Simulation summary

Task: estimate the PBE0 result for mullite-type Fe4Bi2O9.
Answer: enthalpy of formation -1.57 eV atom⁻¹

Experiment gives SnZnP2 (I-42d) an electronic permittivity of 8.08 (chalcopyrite, 300 K).
Q: What does LDA give for ordered chalcopyrite SnZnP2?
A: The optical dielectric constant is 12.7.

When Ni3Al (Pm-3m) is measured, the bulk modulus is 179 GPa (from single-crystal elastic moduli).
Task: estimate the PBEsol result for gamma′-Ni3Al (space group Pm-3m).
Answer: bulk modulus K 205 GPa

When VAgCs2S4 (Fddd) is measured, a = 5.846, b = 13.943, c = 24.241 Å (on the paper's own axes).
Task: estimate the PBE0 result for VAgCs2S4 (space group Fddd, no. 70).
Answer: a-axis lattice constant 5.885 Å, lattice parameter b 14.221 Å and lattice parameter c 24.613 Å

Experiment gives ThC2 (C2/c) a formation enthalpy of -117.2 kJ/mol (monoclinic, 298 K).
Q: What does HSEsol give for alpha-ThC2?
A: The enthalpy of formation is -0.30 eV atom⁻¹.

Experimentally, YSb (Fm-3m) has a volume of 29.28 Å³/atom (diffraction).
Q: What does HSEsol give for rock-salt YSb (space group Fm-3m)?
A: The average volume per atom is 28.8 Å³ per atom.

In experiments on CsI (Pm-3m), the zone-centre TO phonon is 61.3 cm⁻¹ (infrared absorption maximum).
Q: What does r2SCAN+rVV10 give for CsCl-type CsI (space group Pm-3m)?
A: The νTO(Γ) is 65.5 cm-1.

When AlPd (phase not stated) is measured, the formation enthalpy is -180 kJ/mol.
Q: What does AM05 give for CsCl-type AlPd?
A: The enthalpy of formation is -0.90 eV atom⁻¹.